DFT results

| compound | symmetry | system | theory | result | measured |
|---|---|---|---|---|---|
| rock-salt CaTe | - | uniaxial strain ε = -1% along [001] | PBEsol | volume 31.0 Å³ per atom | unstrained CaTe (Fm-3m): volume = 31.93 Å³/atom (diffraction) |
| PdPt₃Si₄ | #107 | - | revTPSS | calculated band gap 0.00 eV | - |
| In4PAs2Sb | R3m | +3% biaxial strain in the (0001) plane | SevenNet-l3i5 (machine-learned potential) | volume 31.7 Å³ per atom | - |
| MgO₃Sn | #12 | - | HSE06@PBE | calculated band gap 3.42 eV | MgO3Sn (phase not stated): optical gap = 3.38 eV (film, direct allowed, spray-deposited from 1:1 Mg:Sn solution, annealed at 500 C, Tauc plot) |